Calculated properties

With LDA, we obtain for a (11-20)-oriented surface of ordered Cd0.5Hg0.5Se0.5Te0.5 in P3m1 (9.1-Å-thick slab) (remark: doubtful: it includes the strain energy of another functional's geometry) a surface energy of 0.3 J m⁻². With SevenNet-0 (machine-learned potential), we obtain for calcite-type VBO3 in R-3c a volume of 9 A^3/atom. In the lab, VBO3 (R-3c) shows a volume of 8.64 Å³/atom (diffraction). Calculations on FeBr3 in R-3 with rev-vdW-DF2 yield a lattice parameter a of 6.400 angstrom and a length of lattice vector c of 17.79 angstrom. Measurements on it find a = 6.42, c = 18.4 Å (α-TiCl3 type, X-ray diffraction). Calculations on a (11-20) film of Al (about 10 Å thick, with Sc for the outermost Al) with GGA-PBE yield a calculated energy band gap of 0.0 eV. Calculations on a (11-20)-oriented surface of ordered Cd0.5Zn0.5S in R3m (9.9-Å-thick slab) with HSE06@PBE yield an E_vac − E_VBM of 6.7 eV. With GGA-PBEsol, we obtain for Si2CO6 in C2 a calculated width of the largest electronic gap close to EF of 6.394 eV and a calculated highest occupied to lowest unoccupied eigenvalue gap of 6.394 eV. With LAK, we obtain for Ruddlesden–Popper Sr3Ti2O7 in I4/mmm a calculated width of the largest electronic gap close to EF of 2.455 eV and a calculated highest occupied to lowest unoccupied eigenvalue gap of 2.455 eV. In experiments on Sr3Ti2O7 (I4/mmm), the band gap is 3.44 eV (powder, 295 K, diffuse reflectance). Calculations on a (100)-oriented surface of Ta2NbC3 in C2/m (13.3-Å-thick slab) with GGA-PBE (remark: doubtful: it includes the strain energy of another functional's geometry) yield a surface energy of 1.5 J m⁻².